Mg5SSe4 [Immm], at 8 GPa by r²SCAN → V/N 18 Å³/atom
ScGe2 [Cmcm], -1% biaxial strain in the (001) plane by PET-OMat-S (machine-learned potential) → V/N 18 Å³/atom
Zr3SeTe5 [P3m1], -1.6% biaxial strain in the (0001) plane by rVV10 → V/N 30 Å³/atom
monoclinic SnSe (tin(II) selenide) [P21/m], pressurized to 1.5 GPa by LDA → V/N 27 Å³/atom [expt.: SnSe (Fm-3m) at ambient pressure: volume = 27.27 Å³/atom (diffraction)]
tetragonal Nb1 Ru6 Si4 W1 [I4/mmm] by rev-vdW-DF2 → V/N 13 Å³/atom
cubic Cu4 Sc1 Zn1 [F-43m] by rev-vdW-DF2 → V/N 14 Å³/atom
orthorhombic Co1 Ru1 W1 [Imm2] by optB88-vdW → V/N 14 Å³/atom
hexagonal Ni1 Sn1 [P63/mmc], -0.75% uniaxial deformation along [0001] by LDA → V/N 16 Å³/atom [expt.: unstrained Ni1 Sn1 (P63/mmc): volume = 18.18 Å³/atom (diffraction)]
rhombohedral CdCN2 (cadmium carbodiimide) [R-3m] by MACE-MPA-0 (machine-learned potential) → V/N 9 Å³/atom
orthorhombic Cd1 Mg2 S1 Te2 [C222] by HSE → V/N 27 Å³/atom
rhombohedral Cu3 Rh2 [R-3m], +0.5% biaxial strain parallel to (0001) by PET-MAD-S 1.6 (machine-learned potential) → V/N 13 Å³/atom
orthorhombic Ga3 Ge1 Se2 [Immm] by GGA-PBEsol → V/N 20 Å³/atom
K2B2ZrO6 [R-3m] by HSE → V/N 13 Å³/atom [expt.: volume = 12.83 Å³/atom (diffraction)]
orthorhombic Ca2SnO4 (dicalcium stannate) [Pbam], pressurized to 6 GPa by PET-OMat-S+D3(BJ) (machine-learned potential) → V/N 13 Å³/atom [expt.: Ca2SnO4 (Pbam) at ambient pressure: volume = 13.02 Å³/atom (diffraction)]
zinc-blende beryllium sulphide, -1.5% biaxial strain parallel to (111) by optPBE-vdW → V/N 14 Å³/atom
tetragonal Li1 S2 Y1 [I41/amd], -0.8% biaxial strain parallel to (001) by r²SCAN → V/N 20 Å³/atom
trigonal Ga2 In1 Sb2 [P-3m1] by PET-OMat-S (machine-learned potential) → V/N 29 Å³/atom
rhombohedral As1 Cd1 In1 S1 [R3m] by HSE → V/N 27 Å³/atom
tetragonal Ga1 Na1 Se2 [I-42d] by PET-OMat-S+D3(BJ) (machine-learned potential) → V/N 26 Å³/atom
cubic K1 N2 P1 [Fd-3m] by PET-MAD-S 1.6 (machine-learned potential) → V/N 13 Å³/atom
tetragonal Co1 Cu1 Ga2 [I-4m2] by r²SCAN → V/N 12 Å³/atom
monoclinic Br1 I2 Lu1 [P21/m], -1.5% biaxial strain parallel to (010) by HSE06+D3(BJ) → V/N 33 Å³/atom
rhombohedral Cr1 F6 Sb1 [R-3] by PBEsol+U → V/N 13 Å³/atom
monoclinic Br2 O2 Sr2 Zn1 [C2/m], +1% biaxial strain parallel to (100) by MACE-MPA-0 (machine-learned potential) → V/N 23 Å³/atom